DFT results

PET-OMat-S (machine-learned potential) gives Ni<sub>2</sub>CuAl [No. 123] an energy of formation of -0.40 eV/atom. Measurements on Ni2CuAl (alloy, Pm-3m) find a formation enthalpy of -155.6 kJ/mol (high-temperature direct reaction calorimetry).